LiCaAlF6 (P-31c): theory against experiment

### Thermal expansion at 300 K
| source | value | notes |
|---|---|---|
| r2SCAN, quasi-harmonic to first order | 12.5 10⁻⁶/K | calculated |
| r2SCAN meta-GGA | 13.1 10⁻⁶/K | calculated |
| lab | 22 10⁻⁶/K | trigonal, single crystal, along a |
| lab | 3.6 10⁻⁶/K | trigonal, single crystal, along c |

### Lattice constant a
| source | value | notes |
|---|---|---|
| HSE06+D3 | 4.969 Å | calculated |
| BLYP | 5.105 Å | calculated |
| DFT-LDA | 4.9 Å | calculated |
| DFT (PBEsol) | 5.003 Å | calculated |
| r2SCAN meta-GGA | 4.984 Å | calculated |
| DFT (PBE) | 5.077 Å | calculated |
| BEEF-vdW | 5.114 Å | calculated |
| optB86b-vdW | 5.025 Å | calculated |
| PBE0 | 5.016 Å | calculated |
| HSE06 hybrid DFT | 5.018 Å | calculated |
| vdW-DF-cx | 5.039 Å | calculated |
| revPBE+D3 | 5.066 Å | calculated |
| revPBE | 5.156 Å | calculated |
| r2SCANh | 4.977 Å | calculated |
| lab | 4.996 Å | LiCaAlF6 type |
| lab | 5.02 Å | colquiriite |
| lab | 5.008 Å | diffraction |

### Lattice thermal conductivity at 300 K
| source | value | notes |
|---|---|---|
| r2SCAN meta-GGA | 4.6 W/(m K) | calculated |
| Boltzmann equation in r2SCAN | 4.6 W/(m K) | calculated |
| lab | 5.5 W/(m K) | thermal conductivity, single crystal |

### Lattice constant c
| source | value | notes |
|---|---|---|
| vdW-DF2 | 9.764 Å | calculated |
| DFT (PBE) | 9.759 Å | calculated |
| r2SCAN meta-GGA | 9.651 Å | calculated |
| r2SCAN+rVV10 | 9.611 Å | calculated |
| optB88-vdW | 9.635 Å | calculated |
| rev-vdW-DF2 | 9.648 Å | calculated |
| HSE06 hybrid DFT | 9.689 Å | calculated |
| DFT-LDA | 9.482 Å | calculated |
| PBE0 | 9.687 Å | calculated |
| DFT (PBEsol) | 9.634 Å | calculated |
| LAK | 9.641 Å | calculated |
| SCAN | 9.622 Å | calculated |
| BLYP | 9.809 Å | calculated |
| MS2 | 9.678 Å | calculated |
| lab | 9.643 Å | - |
| lab | 9.65 Å | single crystal |

### Volume
| source | value | notes |
|---|---|---|
| RPBE | 12.75 Å³/atom | calculated |
| DFT (PBEsol) | 11.6 Å³/atom | calculated |
| revPBE+D3 | 11.99 Å³/atom | calculated |
| vdW-DF-cx | 11.79 Å³/atom | calculated |
| PBE0 | 11.73 Å³/atom | calculated |
| rVV10 | 11.79 Å³/atom | calculated |
| HSE06 hybrid DFT | 11.73 Å³/atom | calculated |
| r2SCAN+D3 | 11.42 Å³/atom | calculated |
| DFT (PBE) | 12.1 Å³/atom | calculated |
| DFT-LDA | 10.95 Å³/atom | calculated |
| B3LYP | 11.9 Å³/atom | calculated |
| BEEF-vdW | 12.31 Å³/atom | calculated |
| r2SCAN meta-GGA | 11.55 Å³/atom | calculated |
| BLYP | 12.3 Å³/atom | calculated |
| lab | 11.63 Å³/atom | diffraction |

### Density
| source | value | notes |
|---|---|---|
| DFT (PBEsol) | 2.989 g/cm³ | calculated |
| DFT (PBE) | 2.87 g/cm³ | calculated |
| PBE0 | 2.96 g/cm³ | calculated |
| r2SCAN meta-GGA | 3 g/cm³ | calculated |
| HSE06 hybrid DFT | 2.96 g/cm³ | calculated |
| r2SCAN+rVV10 | 3.04 g/cm³ | calculated |
| lab | 2.99 g/cm³ | trigonal, 300 K |
| lab | 2.95 g/cm³ | colquiriite, calculated from X-ray cell |